C6H11NO2 (P-1): theory against experiment

### Volume
| source | value | notes |
|---|---|---|
| PET-MAD-S 1.6+D3(BJ) (machine-learned potential) | 7.646 Å³/atom | calculated |
| r2SCAN+rVV10 | 7.48 Å³/atom | calculated |
| r2SCAN+D3(BJ) | 7.545 Å³/atom | calculated |
| r2SCAN+D3(BJ)-ATM | 7.638 Å³/atom | calculated |
| expt. | 8.07 Å³/atom | 293 K, diffraction |